DFT results

Crystal; Symmetry; System; Theory; Remark; Result; experiment
lanthanum magnesium titanate; No. 14; (010) face; DFT-r2SCAN; with the NH3 split; adsorption energy of NH3 on a metal or metalloid ion -1.20 eV; -
Rb2Ge2O5; C2/c; -; DFT-HSE06; -; volume 19.5 Å³ per atom; -
Al₃₅GeAs₁₈P₁₈; No. 6; -; r²SCANh; -; "density 3.13 g/cm³; energy above competing phases 25 meV/atom"; -
Mg2Ge3O8; P63mc; -; r²SCAN+rVV10; -; bulk modulus 167 GPa; -
Y₆CoBi₂; No. 44; -; DFT-r2SCAN; -; net moment 0.42 μB per atom; -
Ge₃Te₂Se; No. 164; -; r²SCAN+rVV10; -; volume 24.7 Å³ per atom; -
Zr2Al; I4/mcm; -; DFT-r2SCAN; -; "density 5.51 g/cm³; cohesive energy 5.35 eV/atom; states at Fermi level 0.939 per eV per atom"; Zr2Al (phase not stated): density = 5.654 g/cm³ (X-ray density)
ThSbTe; No. 129; -; DFT-r2SCAN; -; bulk modulus 73 GPa; -
YInTe₃; No. 36; -; DFT-HSE06; -; calculated least direct gap 1.44 eV; -
CuBe2AlTe4; I-42m; neutral Cu vacancy, Cu-rich; r²SCAN+rVV10; -; defect formation energy 0.48 eV; -
Ba₃CdGa; No. 63; -; r²SCAN+rVV10; -; "density 4.89 g/cm³; energy above competing phases 28 meV/atom; cohesive energy 2.53 eV/atom; states at Fermi level 0.63 per eV per atom"; -
clinopyroxene CaZnGe2O6; C2/c; -; derived from a search for surface states (r²SCAN); may differ on a face or cut of like energy; share of the crystal's semilocal gap that the face keeps 95 %; -
FeGa₂O₄; No. 74; -; r²SCAN+U+rVV10; -; "largest atomic moment 3.43 μB; magnetisation 0.00 T; lead of parallel spins over the best other order -24 meV per magnetic atom"; -
Sr₂AlGe₃; No. 156; -; DFT-r2SCAN; -; energy of formation -0.54 eV per atom; -
HfTa₂N₄; No. 63; -; DFT-r2SCAN; -; "surface energy of the lowest termination of the easiest face at the N-rich limit 1.54 J/m²; work function of the lowest termination of the easiest face at the N-rich limit 3.70 eV"; -
Ce₇Rh₃; No. 186; -; DFT-r2SCAN; -; energy of formation -0.49 eV per atom; -
ZnBe2S3; Fdd2; -; r²SCAN+rVV10; -; "density 3.13 g/cm³; energy above competing phases 17 meV/atom; cohesive energy 4.25 eV/atom"; -
Y₄S₃; No. 65; -; DFT-r2SCAN; -; volume 23.4 Å³ per atom; -
NaYS₄; No. 125; -; derived from HSE06, and from the study of doping limits (r²SCAN+rVV10, against HSE06's band edges); -; span between the two doping limits 1.50 eV; -
PbMo6S8; R-3; (21-31) surface; DFT-r2SCAN; -; surface energy 0.53 J/m²; -
stannite-type Cu₂CdGeTe₄; -; -; DFT-r2SCAN; -; net moment 0.00 μB per atom; -
Ti₂V₂C₃; No. 12; -; DFT-r2SCAN; -; "density 5.14 g/cm³; energy above competing phases -6 meV/atom; cohesive energy 6.75 eV/atom; states at Fermi level 0.38 per eV per atom"; -
Ti₃V₅O₁₆; No. 8; -; r²SCAN+U; -; "density 4.14 g/cm³; energy above competing phases 124 meV/atom"; -
NaLiTe; P4/nmm; -; r²SCAN+rVV10; -; volume 24.6 Å³ per atom; NaLiTe (Pnma): volume = 25.07 Å³/atom (diffraction)